First-principles data

DFT-r2SCAN gives HfV3SiC2 (#63) a DOS near E_F (about ±0.4 eV) of 0.570 states/eV per atom.

r2SCAN+SOC predicts that Fe7InN2 (iron indium nitride) (#123) has a total magnetic moment per atom of 1.7 μ_B/atom.

PET-MAD-S 1.6 (machine-learned potential) gives ZnTa2O6 (zinc tantalum oxide) (#5) (ε_biax = +2.4% in the (001) plane) a total energy per atom referenced to zero strain of 10.78 meV atom⁻¹ and an average of the two in-plane principal stresses (tension taken as positive) of 5.831 GPa.

r2SCAN+D3(BJ) predicts that Mo3S2Se4 (#8) (ε_biax = +2.25% in the (001) plane) has a calculated direct band gap of 1.457 eV.

DFT-r2SCAN predicts that Ni7Si (nickel silicide) (#225) (+2.4% [111] uniaxial strain) has a DOS near E_F (about ±0.2 eV) of 0.908 states/eV per atom, a spin polarization near the Fermi level of -59.19 % and a maximum atom-resolved spin moment of 0.794 μ_B.

DFT-r2SCAN gives CaTiIrAl (P4/nmm) (-1.5% biaxial strain in the (110) plane) a volume of 17 A^3/atom.

PBEsol+U gives Ca2CuF8 (C2/m) a calculated bandgap energy of 0.0 eV.

DFT-PBEsol gives K3Rb3H4F2 (#5) a m_e* of 0.63 m_0.

DFT (LDA) gives Ti4CuTe8 (titanium copper telluride) (#216) a calculated bandgap energy of 0.0 eV.

DFT (LDA) gives the Hf-Ta compound HfTa (#221) (ε_biax = -1.5% in the (001) plane) a lowest Γ-point phonon frequency excluding acoustic modes (imaginary reported as negative) of 145.7 1/cm.

PET-OMAD-S (machine-learned potential) predicts that the Rb-K-Sr-Pb compound Rb3KSr2Pb2 (#6) has a volume of 51 A^3/atom.

DFT (LDA) gives In4AlN3As2 (Cm) (+2% uniaxial strain along [010], other dimensions held) a DOS near E_F (about ±0.2 eV) of 0.075 states/eV per atom.

DFT-PBEsol gives Mn7LiCu4 (Pmm2) (remark: doubtful) a total magnetic moment per atom of 0.4 μ_B/atom.

DFT-HSE06 gives the La-Au-In compound LaAuIn5 (#123) a C33 of 109.1 GPa, a C44 of 17.96 GPa, a ν_VRH of 0.310, a longitudinal acoustic velocity (polycrystalline average) of 3.345 km s⁻¹, a transverse acoustic velocity v_T in polycrystalline form of 1.755 km s⁻¹ and an elastic-constant Debye temperature T_D of 198.1 K.

MACE-MPA-0 (machine-learned potential) predicts that FeCo3Si2 (iron cobalt silicide) (#12) (remark: doubtful) has a lowest Γ-point phonon frequency excluding acoustic modes (imaginary reported as negative) of 140.7 1/cm.

r2SCAN+SOC predicts that Nb10Si7 (P-31m) has an E_form of -0.7 eV/atom.

HSE06+D3 predicts that Sr2CaBr6 (C2/m) (-0.75% uniaxial strain along [001]) has a volume of 34 A^3/atom.

PET-OMat-S+D3(BJ) (machine-learned potential) gives MgAl2SnO6 (P-3m1) a volume of 12 A^3/atom.

rSCAN predicts that the Fe-Ir compound FeIr3 (#221) (remark: not the ground state; doubtful) has a calculated bandgap energy of 0.0 eV.

rev-vdW-DF2 predicts that YScAu2Si2 (yttrium scandium gold silicide) (#156) has an E_form of -0.8 eV/atom.

DFT-r2SCAN predicts that the W-Ru-Co compound W2Ru7Co (#156) has a total magnetic moment per atom of 0.1 μ_B/atom.

DFT-PBEsol gives NiAs-type IrSn a volume of 19 A^3/atom. As measured, it has a volume of 19.05 Å³/atom (diffraction).

DFT-r2SCAN gives Rb3NbSeTe3 (R3m) a harmonic average of the effective mass of holes over crystal directions of 0.890 m_0, a C11 of 16.47 GPa, a C12 of 9.70 GPa, a C13 of 8.58 GPa and a C33 of 24.34 GPa.

PBE+U gives CuFeF4 (copper iron fluoride) (#60) an E_form of -2.2 eV/atom.